Simulation summary

compound  symmetry  system  measured  functional  remark  result
FrNa2Cu3P2  R-3m  -  -  PBEsol  -  volume 22.6 Å³/atom
Pt₃Ag₇  Pmm2, #25  -  -  r2SCAN  -  lattice constant a 2.826 Å; lattice constant b 4.100 Å; lattice constant c 14.25 Å; density 13.48 g/cm³; mean distance to the nearest neighbour 2.797 Å; shortest distance between two atoms 2.761 Å
VRh (101)  P4/mmm, #123  6.5 Å thin film  -  HSE06  -  density of states within about 0.2 eV of the Fermi level 0.725 states/eV per atom
RuNi4Ga5  P4/mmm  (110) surface, 4.2 Å film  -  PBEsol  -  work function 4.85 eV
Y₂Pt₄InAl  -  (10-10) film, thickness ≈ 8 Å  -  r2SCAN  -  work function 3.84 eV
LiLa₄Ti₃O₁₂  P1̄, #2  -  -  PBEsol  -  density of states within about 0.4 eV of the Fermi level 0.286 states/eV per atom; spin polarisation near the Fermi level 14.92 %; largest spin moment on one atom 0.173 μB
CdTe (010)  Pbca, #61  4.6 Å thin film  -  HISS+SOC  doubtful: it includes the strain energy of another functional's geometry  surface energy 0.16 J/m2
AgInBi (110)  F4̄3m, #216  4.8 Å thin film  -  PBEsol+D3(BJ)  doubtful  density of states within about 0.2 eV of the Fermi level 0.568 states/eV per atom
Ti₄In₂C (001)  I4₁/amd, #141  12.7 Å thin film  -  r2SCAN  -  mean distance to the nearest neighbour 2.332 Å; distance between the film's outermost nuclei 10.73 Å; shortest distance between two atoms 2.053 Å
Ba₂Au₂Al₆Si₃  I4mm, #107  neutral Va(Al) (4-fold site), 26-atom supercell  -  r²SCAN+SOC  -  density of states within about 0.4 eV of the Fermi level 0.254 states/eV per atom
Ta4Ir  I4/m  -  -  PET-MAD-S 1.6 (machine-learned potential)  without LO-TO splitting  highest zone-center phonon frequency 174 cm-1
Nb₂VCN₂  P3m1, #156  F(C) (6-fold site), 1 out of 8  -  PBEsol  -  substitution energy -0.96 eV
MgC₂  P4₂/mnm, #136  -  a = 3.934, c = 5.021 Å (powder, diffraction)  r2SCAN  -  lattice constant a 3.936 Å; lattice constant c 4.934 Å
Co₂PdNi₄ (112̄0)  R3̄m, #166  6.3 Å thin film  -  LDA  -  work function 4.47 eV
Mg3Ir2PdIn3  -  (10-10) film, about 13 Å thick (on the ordered crystal's own axes)  -  r2SCAN  -  density of states within about 0.2 eV of the Fermi level 0.389 states/eV per atom
Mn₂FeNi  I4̄m2, #119  -  -  MEAM (force field)  -  bulk modulus 153 GPa
ZrTa₂AlC₂  P6₃/mmc, #194  Hf(Zr), 1 out of 8  -  LDA  -  density of states within about 0.4 eV of the Fermi level 0.289 states/eV per atom
MgGa2Se3Te  C2  -  -  HSE06  -  mean distance from Mg to its 4 nearest neighbours 2.645 Å
Au₃Cu₃Ga (0001)  P6₃/m, #176  9.0 Å thin film  -  PBEsol  -  density of states within about 0.2 eV of the Fermi level 0.300 states/eV per atom
Pd2Ag7  P-62m  -  -  LAK  doubtful: it includes the strain energy of another functional's geometry  formation energy 0.02 eV/atom
wolframite-type NiMoO4  P2/c  Fe substituting for Ni, 1 in 4  -  r2SCAN  not the ground state  substitution energy -0.46 eV
gray Se  -  -  band gap = 1.8 eV (grey (trigonal))  rev-vdW-DF2  -  calculated widest gap near the Fermi level 0.849 eV; calculated gap between filled and empty levels 0.849 eV
IrNiRu₂Cu₂  C2/m, #12  -  -  PBEsol  -  density of states within about 0.4 eV of the Fermi level 1.035 states/eV per atom; energy of mixing from IrNi3Cu2 and IrRu3Cu2 in the P-3m1 structure 32.98 meV/atom
Ta3NbMo4  P4/mmm  Hf substituting for Nb, 1 in 4  -  PET-OMat-S (machine-learned potential)  -  substitution energy 0.20 eV